Simulation summary

With r2SCAN+U, we obtain for BeMn2O4 (P21/c) a density of 4.54 g/cm³ and an energy above competing phases of 25 meV/atom.
With r²SCAN, we obtain for PdSn2 (Fm-3m) a volume of 22.7 Å³ per atom. Experimentally, PdSn2 (I41/acd) has a volume of 21.37 Å³/atom (diffraction).
With GGA-PBE, we obtain for monoclinic Si (silicon) (C2/c) a density of 2.61 g/cm³, an energy above competing phases of 224 meV/atom, a cohesive energy of 4.33 eV/atom and a states at Fermi level of 0.22 per eV per atom. Experiment gives Si (diamond, Fd-3m) a cohesive energy of 4.55 eV per atom. Experiment gives Si (α) a density of 2.33 g/cm³ (298 K).
Calculations on orthorhombic CsCuNpTe3 (Cmcm) with r2SCAN+rVV10 yield a density of 6.55 g/cm³, an energy above competing phases of -40 meV/atom and a cohesive energy of 3.91 eV/atom.
Calculations on orthorhombic Ba3CuO5Sr (Cmcm) (compare: mixture) with PBEsol against the same mixture yield an energy in PBEsol above the mixture of its competing phases of 47 meV per atom.
With GGA-PBE, we obtain for rhombohedral MgMnO2 (R-3m) a density of 4.48 g/cm³, an energy above competing phases of 99 meV/atom and a cohesive energy of 4.86 eV/atom.
Calculations on cubic Cl6Cs2KY (Fm-3m) with HSE yield an energy of formation of -2.33 eV per atom.
With r²SCAN, we obtain for rhombohedral K4O8Ti3 (R-3m) a volume of 18.2 Å³ per atom.
With r2SCAN+U, we obtain for monoclinic CoF5LiNi (C2/c) a volume of 12.7 Å³ per atom.
Calculations on monoclinic O4VW (C2/m) with r²SCAN yield a net moment of 0.33 μB per atom.
Calculations on cubic RbNiF3 (Pm-3m) with r²SCAN yield a volume of 13.5 Å³ per atom. As measured, RbNiF3 (P63/mmc) has a volume of 14.09 Å³/atom (diffraction).
With r2SCANh, we obtain for alpha-calcium hydride a computed least direct gap of 4.91 eV, a density of 1.98 g/cm³ and an energy above competing phases of -360 meV/atom. Experimentally, it has a density of 1.9 g/cm³ (298 K).
Calculations on orthorhombic BaPt4Rb (Cmmm) with r²SCAN yield a net moment of 0.00 μB per atom.
Calculations on rhombohedral Cr2Li2O11Si2 (R3) with r²SCAN yield an energy of formation of -2.33 eV per atom.
With r²SCAN, we obtain for Li5Mn6N6 (C222) a computed band gap of 0.00 eV.
With GGA-PBE, we obtain for tetragonal ZrO2 (zirconia) (I4/m) a net moment of 0.00 μB per atom.
Calculations on monoclinic Ag2SnTe3 (C2/m) with r2SCAN+rVV10 yield a density of 7.58 g/cm³, an energy above competing phases of 24 meV/atom, a cohesive energy of 3.02 eV/atom and a states at Fermi level of 0.54 per eV per atom.
With r²SCAN, we obtain for Tl2Mn3Se4 (Ibam) an energy of formation of -0.80 eV per atom.
With HSE, we obtain for orthorhombic AsMgP (Pna21) a computed band gap of 1.84 eV.
With r2SCAN+D4, we obtain for trigonal Br6CdTh (P-31c) a density of 4.91 g/cm³.
Calculations on Hg9Te (P21) with GGA-PBEsol yield an energy of formation of 0.00 eV per atom.
With r²SCAN, we obtain for cubic Na2PbSn (Fm-3m) a density of 5.83 g/cm³ and a cohesive energy of 2.23 eV/atom.
Calculations on Tl3Cu8S8 (I4/mmm) with r2SCAN+rVV10 yield a net moment of 0.00 μB per atom.
Calculations on monoclinic Li4O6TcTi (C2/m) with r²SCAN yield a largest atomic moment of 1.64 μB, a magnetisation of 0.00 T and a lead of parallel spins over the best other order of -36.3 meV per magnetic atom.
Calculations on tetragonal Al7Ca4F33Na4 (I4/mmm) with r²SCAN yield a density of 2.78 g/cm³, an energy above competing phases of 22 meV/atom and a cohesive energy of 5.21 eV/atom.
Calculations on hexagonal B2Ca5Ir9Sn2 (P-6m2) with r²SCAN yield a net moment of 0.00 μB per atom.
Calculations on LiH2PO4 (P21) with r²SCAN yield a computed band gap of 6.18 eV.
Calculations on rhombohedral Pb2CoWO6 (lead cobalt tungstate) (R3) with GGA-PBE yield a volume of 13.1 Å³ per atom.
With r²SCAN, we obtain for cubic GdLuPd2 (Fm-3m) a volume of 21.0 Å³ per atom.
Calculations on orthorhombic LaMn2Pt3 (Cmmm) with r²SCAN yield a largest atomic moment of 3.91 μB, a magnetisation of 0.00 T, a size of the spin polarisation at Fermi level of 0.0 % and a lead of parallel spins over the best other order of -111 meV per magnetic atom.
With GGA-PBE, we obtain for orthorhombic As2Ba2Zn (Ibam) a net moment of 0.00 μB per atom.
Calculations on BaAu(CN)3 (P4/nmm) with r²SCAN yield a volume of 18.8 Å³ per atom.